NbSi$_8$TiV$_2$ (space group Pmm2)
functional: r²SCAN
density of electronic states g(E) within roughly 0.4 eV on either side of the Fermi level: 0.461 states/eV per atom

ε-InSe
functional: r2SCAN+rVV10
remark: without LO-TO splitting
highest phonon wavenumber at q = 0 (without LO–TO splitting): 228 cm^-1
measured: highest zone-centre phonon 226 cm⁻¹ (Raman scattering)

rock-salt HfN (space group Fm-3m), on the lattice of ScN
functional: LDA
C$_{44}$: 131.1 GPa
isotropic Poisson ratio (VRH): 0.266
isotropic aggregate V$_P$: 6.330 km/s
polycrystalline transverse sound velocity: 3.577 km/s
Θ$_D$ (elastic): 534.2 K
measured: unstrained HfN (Fm-3m): C44 150 GPa (295 K, neutron scattering), Debye temperature 421 K (calorimetric); unstrained HfN (cubic, Fm-3m): Poisson's ratio 0.25

CoI$_2$, two-dimensional (2D) nanosheet
functional: HSE06
computed energy gap: 0.0 eV

C$_5$NbTa$_2$Ti$_2$ (space group Imm2)
functional: r²SCAN
volume: 11 A^3/atom

ordered Sc$_{0.25}$Ga$_{0.75}$N (space group Pm)
functional: r²SCAN
effective mass of electrons: 0.22 m_e

AlGa$_2$N$_3$ (space group P6$_3$mc)
functional: mBJ
computed E$_g$^dir: 3.638 eV
measured: AlGa2N3 (alloy, P63mc): band gap 4.09 eV (film, photoluminescence peak)

CsCl-type RuSi
functional: revPBE
G$_{VRH}$: 99.31 GPa
isotropic Young's modulus in the Voigt–Reuss–Hill (VRH) scheme: 261.0 GPa
C$_{11}$: 460.7 GPa
C$_{12}$: 120.7 GPa
isotropic Poisson ratio (VRH): 0.314
isotropic aggregate V$_P$: 6.623 km/s